First-principles data

Pb8Se7Te [C2/m], +1% biaxial strain in the (100) plane by MACE-MPA-0 (machine-learned potential) => energy relative to the unstrained cell 1.123 meV/atom, mean in-plane stress, positive in tension 0.580 GPa
ZnCdS2 [P3m1, trigonal], -2.4% biaxial strain in the (10-10) plane by revPBE => hole mass (harmonic mean over directions) 0.520 m_e, energy relative to the unstrained cell 7.991 meV/atom, mean in-plane stress, positive in tension -2.248 GPa
CuAu-type GaInP2, -0.75% uniaxial strain along [110] by PET-OMat-S (machine-learned potential) => volume 23.5 Å³ per atom
SiC [P-6m2], -2% uniaxial strain along [1-100] by hybrid DFT (HSE06) => calculated band gap 2.60 eV [observed: unstrained SiC (4H polytype, P63mc): band gap 3.26 eV]
Ga2NiLa [Cmmm, orthorhombic], at 9 GPa by DFT (r2SCAN) => volume 18.1 Å³ per atom
CaSO4 [Pmn2_1, orthorhombic] by DFT (PBE) => mean electron effective mass 0.53 electron masses
In4Ag3 [I4/mmm, tetragonal] by WC => density of states within about 0.2 eV of the Fermi level 0.355 states/eV per atom
Cd3S2Se [P2/m, monoclinic], -1.6% biaxial strain in the (001) plane by PET-MAD-S 1.6 (machine-learned potential) => volume 20.7 Å³ per atom
InAlPAs [R3m], +2% biaxial strain in the (10-10) plane by GFN1-xTB (tight binding) => volume 24.1 Å³ per atom
TiVSi4 [Amm2, orthorhombic] by MS2 => calculated band gap 0.00 eV
V3IrO8 [C2/m, monoclinic] by DFT (PBEsol) => density of states within about 0.4 eV of the Fermi level 0.454 states/eV per atom, spin polarisation near the Fermi level 47.19 %, largest spin moment on one atom 0.548 μB
VNi3SrO8 [R-3m, rhombohedral] by PBE+U => lattice constant a 5.813 Å, lattice constant c 17.55 Å
CsGeI2Br [Pmmm] by PET-MAD-S 1.6 (machine-learned potential) => volume 39.3 Å³ per atom
InAlYN3 [P3m1, trigonal] by r2SCAN+rVV10 => volume 11.8 Å³ per atom
Ga4AlP5 [R3m], -2.25% biaxial strain in the (0001) plane by DFT (LDA) => strain normal to the (0001) plane 1.147 %
NiFeB2 [Pmn2_1, orthorhombic], +1% biaxial strain in the (001) plane by DFT (PBEsol) => volume 7.8 Å³ per atom
SiGe [Pm, monoclinic] by DFT (PBEsol) => calculated band gap 0.22 eV [observed: Si0.5Ge0.5 (alloy, amorphous): optical gap 1.45 eV (film, hydrogenated a-Si,Ge:H, about 50 at.% Ge, glow discharge, Tauc plot)]
SnGeO4 [Cmmm, orthorhombic], -0.75% uniaxial strain along [010] by DFT (PBE) (remark: doubtful) => mean electronic relative permittivity 4.839
ZrHfO4 [I-4m2, tetragonal], +4.5% shear strain between [110] and [001] by DFT (PBEsol) => static dielectric constant 14.5 [observed: Hf0.5Zr0.5O2 (alloy, mixed orthorhombic/tetragonal): static permittivity 36 (298 K, 10 nm ALD film, oxygen-rich (10 s ozone dose), 1 kHz, zero bias, small-signal capacitance)]
CoMnP [Pnma, orthorhombic], -0.5% biaxial strain in the (100) plane by DFT (PBEsol) => longest distance from P to its first shell of neighbours 2.480 Å, strain normal to the (100) plane 0.490 %
Mn5Ga2C3 [R3m] by DFT (PBE) => lattice constant a 2.895 Å, lattice constant c 44.12 Å
NbTiO4 [P-4m2, tetragonal] by WC (remark: doubtful: it includes the strain energy of another functional's geometry) => formation energy -2.74 eV per atom
δ′-Ti2N [I41/amd], -2.4% biaxial strain in the (001) plane, other dimensions held by GFN1-xTB (tight binding) => energy relative to the unstrained cell 18.43 meV/atom, mean in-plane stress, positive in tension -11.66 GPa
trigonal GeSb4Te7, -0.5% uniaxial strain along [0001] by DFT (LDA) => energy relative to the unstrained cell 0.104 meV/atom, uniaxial stress, positive in tension -0.217 GPa